First-principles data

[r2SCAN+D3(BJ)-ATM] GaNbO₄ (gallium niobium oxide) (space group No. 12): cell volume per atom = 12 Å^3/atom [measured: GaNbO4 (C2): volume 12.59 Å³/atom (diffraction)]
[TM] CdSn₃Te₄ (cadmium tin telluride) (space group No. 123): calculated bandgap energy = 0.0 eV [measured: CdSn3Te4 (rock salt, Fm-3m): optical gap 0.8 eV (film, 298 K, direct, approximate, optical transmission)]
[BEEF-vdW] WMo₂O₈ (tungsten molybdenum oxide) (space group No. 164) (remark: doubtful: it includes the strain energy of another functional's geometry): formation enthalpy = -2.0 eV per atom
[DFT-PBEsol] Cs₅HBr₂F₂ (space group No. 12): cell volume per atom = 35 Å^3/atom
[r2SCAN+D3(BJ)-ATM] Li₄AgCl₅ (lithium silver chloride) (space group No. 166): cell volume per atom = 17 Å^3/atom
[DFT (r2SCAN)] Al₂HF₅ (space group No. 5): volumetric mass density = 2.991 g/cm³, average nearest-neighbor distance = 1.766 Å, length of lattice vector a = 8.273 Å, cell parameter along the b axis = 4.880 Å, c-axis length = 5.026 Å, lattice angle β of the conventional cell = 124.9 °
[DFT-PBEsol] Mg2B (space group P-3m1): cell volume per atom = 16 Å^3/atom
[hybrid DFT (HSE06)] Na3Ir3SeS5 (space group Cm): volumetric mass density = 6.734 g/cm³, average nearest-neighbor distance = 2.502 Å, length of lattice vector a = 6.333 Å, cell parameter along the b axis = 10.97 Å, c-axis length = 6.629 Å, lattice angle β of the conventional cell = 108.6 °